Experimentally, Ge (Fd-3m) has a highest zone-centre phonon of 300 cm⁻¹ (at room temperature, by Raman spectroscopy, on intrinsic Ge). According to Tersoff (force field), 4H-Ge in P63/mmc (-1.2% biaxial strain in the (0001) plane) (remark: without LO-TO splitting) has a highest zone-center phonon frequency of 341 cm-1. At the GGA-PBEsol level, tetragonal La1 Mg7 in P4/mmm, tetragonal (under biaxial strain of +2% in the (001) plane, other dimensions fixed) (remark: without LO-TO splitting) shows a highest zone-center phonon frequency of 226 cm-1. At the MACE-MPA-0 (machine-learned potential) level, orthorhombic Lu1 N3 Sc2 in Immm, orthorhombic (uniaxially strained by +1.6% along [001]) (remark: without LO-TO splitting) shows a highest zone-center phonon frequency of 537 cm-1. According to MACE-MPA-0+D3(BJ) (machine-learned potential), orthorhombic B1 Ga1 N2 in Pmm2, orthorhombic (remark: without LO-TO splitting) has a highest zone-center phonon frequency of 1197 cm-1. At the GFN1-xTB (tight binding) level, CaF2-type CoSi2 (uniaxially strained by -2% along [111]) (remark: without LO-TO splitting) shows a highest zone-center phonon frequency of 348 cm-1. According to PET-OMat-S (machine-learned potential), rhombohedral Al1 As2 Ga1 in R3m, rhombohedral (using the GaAlP2 cell parameters) (remark: without LO-TO splitting) has a highest zone-center phonon frequency of 403 cm-1. According to GFN1-xTB (tight binding), In4GaBN6 in Cm (remark: without LO-TO splitting) has a highest zone-center phonon frequency of 742 cm-1. At the r2SCAN meta-GGA level, orthorhombic O8 Si3 Sn1 in Immm, orthorhombic (remark: without LO-TO splitting) shows a highest zone-center phonon frequency of 944 cm-1. At the DFT-LDA level, Sb3Al3PAs5 in P3m1 (remark: without LO-TO splitting) shows a highest zone-center phonon frequency of 443 cm-1. According to PET-OMat-S (machine-learned potential), TiTaGe2 in Cmmm (remark: without LO-TO splitting) has a highest zone-center phonon frequency of 277 cm-1. At the PET-OMat-S+D3(BJ) (machine-learned potential) level, orthorhombic Cd1 O3 Zn2 in Cmc2_1, orthorhombic (ε_biax = +2% in the (001) plane) (remark: without LO-TO splitting) shows a highest zone-center phonon frequency of 503 cm-1. According to SevenNet-0+D3(BJ) (machine-learned potential), tetragonal Mg1 O4 Sn2 Zn1 in P4mm, tetragonal (remark: without LO-TO splitting) has a highest zone-center phonon frequency of 528 cm-1. As measured, unstrained LiNbO3 (R-3) has a highest zone-centre phonon of 738 cm⁻¹ (powder, Raman scattering). According to GGA-PBEsol, trigonal LiNbO3 (ε_biax = -0.5% in the (10-10) plane) (remark: without LO-TO splitting) has a highest zone-center phonon frequency of 880 cm-1. At the MACE-MPA-0 (machine-learned potential) level, monoclinic Bi1 Li1 O6 Ti1 Zr1 in Cm, monoclinic (remark: without LO-TO splitting) shows a highest zone-center phonon frequency of 824 cm-1. At the PET-OMat-S (machine-learned potential) level, tetragonal Cl1 La1 Te1 in P4/nmm, tetragonal (uniaxially strained by -3.6% along [110]) (remark: without LO-TO splitting) shows a highest zone-center phonon frequency of 259 cm-1. In the lab, NbC (Fm-3m) shows a zone-centre TO phonon of 17 THz (zone-centre optical mode, TO and LO not distinguished). According to GGA-PBEsol, cubic NbC (remark: without LO-TO splitting) has a highest zone-center phonon frequency of 543 cm-1. Experiment gives Te (P3121) a highest zone-centre phonon of 142 cm⁻¹ (crystalline tellurium, Raman scattering). At the PET-OMat-S+D3(BJ) (machine-learned potential) level, trigonal Te in P3_121, trigonal (remark: without LO-TO splitting) shows a highest zone-center phonon frequency of 134 cm-1. At the Stillinger-Weber (force field) level, cubic Se1 Te3 Zn4 in P-43m, cubic (remark: without LO-TO splitting) shows a highest zone-center phonon frequency of 302 cm-1. At the PBE+D3(BJ) level, HfZrSn2S8 in P3m1 (remark: without LO-TO splitting) shows a highest zone-center phonon frequency of 357 cm-1. At the PET-OMat-S (machine-learned potential) level, tetragonal Ni1 Zn4 in I4/mmm, tetragonal (remark: without LO-TO splitting) shows a highest zone-center phonon frequency of 239 cm-1. At the PET-OMat-S (machine-learned potential) level, orthorhombic O5 Ti1 W1 in Pmn2_1, orthorhombic (remark: without LO-TO splitting) shows a highest zone-center phonon frequency of 944 cm-1. At the MACE-MPA-0 (machine-learned potential) level, InGaAsSb in Pmm2 (on the lattice of InGaPSb) (remark: without LO-TO splitting) shows a highest zone-center phonon frequency of 237 cm-1. In experiments on Ge0.875Sn0.125 (alloy, diamond cubic, biaxially strained, Fd-3m), the highest zone-centre phonon is 295 cm⁻¹ (film, 125 K, Raman spectroscopy). According to GFN1-xTB (tight binding), trigonal Ge7 Sn1 in P3m1, trigonal (remark: without LO-TO splitting) has a highest zone-center phonon frequency of 242 cm-1. At the GGA-PBE level, trigonal Ag2 As2 Ce1 in P-3m1, trigonal (under biaxial strain of -1.5% in the (10-10) plane, other dimensions fixed) (remark: without LO-TO splitting) shows a highest zone-center phonon frequency of 178 cm-1.